With SevenNet-0 (machine-learned potential), we obtain for InSc3O6 in Cm (remark: without LO-TO splitting) a highest zone-center phonon frequency of 635 cm⁻¹. Calculations on L12 TaRh<sub>3</sub> with PBEsol yield a volume of 14.2 Å³ per atom. Measurements on it find a volume of 14.38 Å³/atom (diffraction). Calculations on CdIn2GeO6 in P-6m2 (at 5 GPa) with LDA yield a density of states within about 0.2 eV of the Fermi level of 0.089 states/eV per atom. With LDA, we obtain for GeSi2N4 in R3m (+3% uniaxial strain along [0001]) a computed band gap of 2.12 eV.